DFT results

* GeC [P-6m2]: LDA electron band mass 0.35 m_e
* Cs2Ca2Br3Cl3 [P-6m2], 1 + 1 superlattice: BLYP (remark: doubtful: it includes the strain energy of another functional's geometry) ΔEf -2.40 eV atom⁻¹
* In₂Al₂P₂BiSb [Pm, #6], 1/1 superlattice: PBE V/N 28.6 Å³/atom
* VTe₂, isolated sheet, bilayer, parallel stacking, Te above subsurface Te: LDA net magnetization 0.00 Bohr magnetons per atom
* CoPt₂Ni [Pmmm, #47]: EAM (force field) B0 224 GPa
* InGaTe₂, isolated sheet, bilayer, one layer rotated by 180°, Te at the hollow site: SevenNet-l3i5+D3(BJ) (machine-learned potential) interlayer binding energy of the bilayer 0.300 J/m2
* ZnSnO₂ [P4mm, #99], 1/1 superlattice: LDA (remark: doubtful: it includes the strain energy of another functional's geometry) ΔEf -1.33 eV atom⁻¹
* CuGaSeS [I2₁2₁2₁, #24], 3/3 superlattice: PBE ΔEf -0.52 eV atom⁻¹
* Ga₂AlBN₂As₂ [Pm, #6], 1/1 superlattice: PBEsol nearest-neighbor distance averaged over Al atoms 1.862 Å, nearest-neighbor distance averaged over B atoms 1.564 Å
* PbGeSn₂S₂Se₂ [P4/mmm, #123], 1/1 superlattice: LDA ΔEf -0.42 eV atom⁻¹
* MoWSi₄ [Pmmn, #59], 2/2 superlattice: PBE ΔEf -0.42 eV atom⁻¹
* MoS₂, isolated sheet, bilayer, one layer rotated by 180°, S at the hollow site: LDA ionisation energy 5.50 eV
* rutile VO₂: PBEsol lattice constant a 4.554 Å, lattice constant c 2.816 Å, crystal density 4.716 g/cm³, average nearest-neighbor distance 1.913 Å, average distance from V to its 6 nearest neighbors 1.917 Å; vs experiment: a = 4.554, c = 2.856 Å (rutile, high-temperature metallic phase), density = 4.65 g/cm³ (C4 (rutile type))
* InS, isolated sheet, bilayer, parallel stacking, S over S: PBE+D3(BJ) ionisation energy 6.18 eV
* Co₂GeSi [P2₁/m, #11]: PBE crystal density 7.282 g/cm³, average nearest-neighbor distance 2.304 Å, lattice constant a 5.362 Å, b 3.051 Å, lattice constant c 6.094 Å, conventional unit cell angle β 90.15 deg
* Heusler TiCo₂Sn: PBEsol lattice constant a 6.005 Å, crystal density 8.726 g/cm³, average nearest-neighbor distance 2.600 Å, average distance from Ti to its 8 nearest neighbors 2.600 Å; vs experiment: a = 6.076 Å (diffraction), density = 8.49 g/cm³ (AlCu2Mn type, X-ray density)
* NbSe₂, isolated sheet: MACE-MPA-0 (machine-learned potential) (remark: doubtful: it includes the strain energy of another functional's geometry) ΔEf -0.85 eV atom⁻¹
* CoCuAs₂P₂ [P1, #1], 4/4 superlattice: PBE electronic DOS in a window of about ±0.4 eV centered on the Fermi energy 0.289 states/eV per atom
* CsRbSn₂Br₆ [P4/mmm, #123], 2/2 superlattice: PET-OMAD-S (machine-learned potential) V/N 38.0 Å³/atom
* MnNiSTe [P3m1, #156]: HSE03 (remark: doubtful) maximum local spin moment 4.291 μB
* cubic inverse perovskite Sr₃GeO: PBE (remark: doubtful: it includes the strain energy of another functional's geometry) ΔEf -1.37 eV atom⁻¹
* MgLaScO₄ [I4mm, #107], 1/1 superlattice: PBEsol V/N 12.1 Å³/atom
* Mn₂Ni₂SeSTe₂ [P3m1, #156], 1/1 superlattice: PBE (remark: doubtful) calculated VBM–CBM gap 0.00 eV
* MgAu₃ [P6₃/mmc, #194]: PBE (remark: doubtful) electronic DOS in a window of about ±0.4 eV centered on the Fermi energy 0.308 states/eV per atom